When Zn(OH)2 in P-3m1 is calculated with r²SCAN+rVV10, the magnetization M is 0.00 μ_B/atom.

We ran r²SCAN on NbB₃ in No. 194 and found that its magnetization M is 0.00 μ_B/atom.

When NaPb in No. 166 is calculated with r²SCAN, the magnetization M is 0.00 μ_B/atom.

We ran r²SCAN+rVV10 on MnNb3S6 in P6322 and found that its magnetization M is 0.43 μ_B/atom.

We ran r²SCAN on SrCaRu₄As₄ in No. 123 and found that its magnetization M is 0.00 μ_B/atom.

We ran GGA-PBE on Co2FeGa in Fm-3m and found that its magnetization M is 1.25 μ_B/atom. Measurements on it find a saturation moment per atom of 1.29 μB.

We ran r²SCAN on BaTaPN₄ in No. 82 and found that its magnetization M is 0.00 μ_B/atom.

When RbNaPdH₂ in No. 63 is calculated with r²SCAN, the magnetization M is 0.00 μ_B/atom.

We ran r²SCAN on AcCuS₂ in No. 36 and found that its magnetization M is 0.00 μ_B/atom.

When AuIn₅Bi in No. 107 is calculated with r²SCAN, the magnetization M is 0.00 μ_B/atom.

When Li2WO4 in I-4 is calculated with r²SCAN, the magnetization M is 0.00 μ_B/atom.

We ran r²SCAN+rVV10 on NaCrTe₂ in No. 164 (remark: the magnetic order is undecided) and found that its magnetization M is 0.00 μ_B/atom. When NaCrTe2 (P-3m1) is measured, the saturation moment per atom is 0.65 μB (single crystal, in a saturating field, 2 K, SQUID magnetometry).